Calculated properties

With LDA, we obtain for chalcopyrite AGS in #122 (+3% (110) biaxial strain) (remark: without LO-TO splitting) a highest zone-center phonon of 347 cm⁻¹. As measured, unstrained AgGaS2 (I-42d) has a highest zone-centre phonon of 368.3 cm⁻¹ (E(TO) mode). With PET-OMAD-S (machine-learned potential), we obtain for AlZn<sub>2</sub>PN<sub>4</sub> in #82 (remark: without LO-TO splitting) a highest zone-center phonon of 871 cm⁻¹. With GGA-PBEsol, we obtain for W<sub>4</sub>Zn<sub>3</sub>CdS<sub>16</sub> in #3 (remark: without LO-TO splitting) a highest zone-center phonon of 450 cm⁻¹. With GGA-PBEsol, we obtain for TiCo4Cu3 in I4/mmm (remark: without LO-TO splitting) a highest zone-center phonon of 301 cm⁻¹. Calculations on D022 NbAl3 in I4/mmm (-1.6% biaxial strain in the (110) plane) with MACE-MPA-0 (machine-learned potential) (remark: without LO-TO splitting) yield a highest zone-center phonon of 401 cm⁻¹. Calculations on SnNa<sub>2</sub>TeO<sub>6</sub> in #146 with SevenNet-l3i5 (machine-learned potential) (remark: without LO-TO splitting) yield a highest zone-center phonon of 645 cm⁻¹. Calculations on MoSbBi in I4/mmm (at 2 GPa) with r2SCAN+D3(BJ) (remark: without LO-TO splitting) yield a highest zone-center phonon of 255 cm⁻¹. Calculations on BaSn2Ge2 in I4/mmm with HSE06 (remark: without LO-TO splitting) yield a highest zone-center phonon of 144 cm⁻¹. With HSE06, we obtain for Y2NiAg in Amm2 (on the lattice of Y2PtAg) (remark: without LO-TO splitting) a highest zone-center phonon of 175 cm⁻¹. Calculations on Ni<sub>2</sub>ZrMg in #225 (+1.5% [001]/[110] shear strain) with HSE06 (remark: without LO-TO splitting) yield a highest zone-center phonon of 300 cm⁻¹. With r²SCAN, we obtain for MoNiAl2 in Fm-3m (remark: without LO-TO splitting) a highest zone-center phonon of 334 cm⁻¹. Calculations on V5Ni in P2/m (+0.5% biaxial strain in the (001) plane) with r²SCAN (remark: without LO-TO splitting) yield a highest zone-center phonon of 304 cm⁻¹.